DFT results

MnRhCoGe [F-43m] by RPA@PBEsol (remark: doubtful: it includes the strain energy of another functional's geometry) => formation energy per atom -0.37 eV per atom
Sc2Ni9Ga [P4/mmm, tetragonal], under biaxial strain of -2.4% in the (001) plane by MACE-MPA-0 (machine-learned potential) => energy difference ΔE with respect to the unstrained lattice 9.076 meV per atom, mean in-plane stress (negative in compression) -5.063 GPa
TiPt [P4/nmm] by PET-OMat-S (machine-learned potential) => formation energy per atom -0.80 eV per atom
In2Sn2O5 [P-3m1, trigonal] by r2SCANh => calculated E_g 0.72 eV
Fe3Co5Pd2 [P3m1, trigonal] by PBEsol => calculated E_g 0.00 eV
CsTl2NbSe4 [I-42m, tetragonal] by r2SCANh => calculated E_g 3.04 eV
CoCr2Se4 [C2/m, monoclinic] by OFR2 => average DOS within approximately ±0.2 eV of the Fermi level 0.315 states/eV per atom, spin polarization around the Fermi energy 89.65 %, largest on-site spin moment 3.014 μB
Ba2SrSb2 [P-3m1, trigonal] by PET-OMat-S (machine-learned potential) (remark: without LO-TO splitting) => highest Γ-point phonon frequency 112 cm⁻¹
La6BiSbSe6 [Cm] by r2SCAN => formation energy per atom -1.99 eV per atom
Ti5Pt3Ni2Ge5 [C2, monoclinic] by SOGGA => volume per atom 16.1 A^3/atom
stannite Cu2HgGeS4 [I-42m], +2% biaxial strain in the (100) plane by r2SCAN+D3(BJ)-ATM+SOC => volume per atom 19.9 A^3/atom [lab value: unstrained Cu2HgGeS4 (I-42m): volume = 19.84 Å³/atom (diffraction)]
Y4CoIrPd [P2/m, monoclinic] by SevenNet-l3i5 (machine-learned potential) => B_0 75 GPa
half-Heusler TiPtGe [F-43m, cubic], +3.6% [001]/[110] shear strain by HSE06 => average distance from each atom to its closest neighbor 2.543 Å, minimum first-shell distance around Pt 2.542 Å, d_max from Pt to its first coordination shell 2.594 Å
GdHO2 [P21/m, monoclinic] by HSE06 => net magnetization 1.75 μB/atom
Cd5SSeTe3 [R3m], +4.5% biaxial strain in the (0001) plane by HSE06 => lattice parameter a 4.686 Å, length of lattice vector c 53.18 Å, calculated density 5.201 g/cm³, average distance from each atom to its closest neighbor 2.739 Å, minimum first-shell distance around Te 2.835 Å, d_max from Te to its first coordination shell 2.857 Å
cubic perovskite KYbF3 [Pm-3m] by r2SCAN => volume per atom 16.2 A^3/atom
Ta5V2 [R-3m, rhombohedral] by PET-OMat-S (machine-learned potential) => volume per atom 17.0 A^3/atom
Fe2Co3Cu3 [P-4m2], +2% uniaxial strain along [110] by EAM (force field) => volume per atom 11.7 A^3/atom
Rh2CoAs [I4/mmm, tetragonal] by r2SCAN => formation energy per atom -0.17 eV per atom
Hg3Zn3SSe5 [P3m1, trigonal], under biaxial strain of +3.6% in the (0001) plane by Stillinger-Weber (force field) => volume per atom 25.8 A^3/atom
C5H14ClN3 [P21/c, monoclinic], under an applied pressure of 6 GPa by PET-OMAD-S+D3(BJ) (machine-learned potential) => volume per atom 6.6 A^3/atom [lab value: C5H14ClN3 (P21/c) at ambient pressure: volume = 8.91 Å³/atom (120 K, diffraction)]
Rb2PuO2Cl4 [C2/m], +2.4% biaxial strain in the (001) plane by PBEsol => largest on-site spin moment 1.627 μB, energy difference ΔE with respect to the unstrained lattice 2.095 meV per atom, mean in-plane stress (negative in compression) 0.502 GPa
La2AsN [P4/mmm, tetragonal], ε_[110] = +1.2%, uniaxial by SevenNet-0 (machine-learned potential) => volume per atom 24.6 A^3/atom
AgAu2PSe4 [I-42m, tetragonal] by PET-MAD-S 1.6+D3(BJ) (machine-learned potential) => lowest Γ-point phonon frequency excluding acoustic modes (imaginary reported as negative) -33.75 cm⁻¹